1. monoclinic KLiZnO2 [C2/m, monoclinic], +3.6% uniaxial strain along [001]: TASK theoretical band gap 4.25 eV
2. triclinic C12H14N4O6Zn [P-1, triclinic], at 1 GPa: r2SCAN+D3(BJ) theoretical band gap 2.65 eV
3. rhombohedral SbNiF6 [R-3, rhombohedral], at 3 GPa: SCAN theoretical band gap 0.00 eV
4. TaTe2 [P63/mmc]: HSE06 theoretical band gap 0.00 eV; vs lab value: TaTe2 (C2/m): band gap 0 eV (metallic, no gap)